Compound  Symmetry  System  Theory  Volume [Å³ per atom]  experiment
trigonal tellurium  -  -1% uniaxial strain along [11-20]  LDA  30.8  unstrained Te (P3121): volume 33.94 Å³/atom (diffraction)
cubic Ga16 Ni7 Ti6  Fm3̄m  at 6 GPa  PET-OMat-S (machine-learned potential)  13.8  -
trigonal ordered Cd₀.₅Zn₀.₅O  P3m1  -2.25% biaxial strain in the (0001) plane  GGA-PBE  14.1  -
monoclinic ordered Sn₀.₃₇₅Ge₀.₆₂₅  Pm  -  MACE-MPA-0+D3(BJ) (machine-learned potential)  26.7  -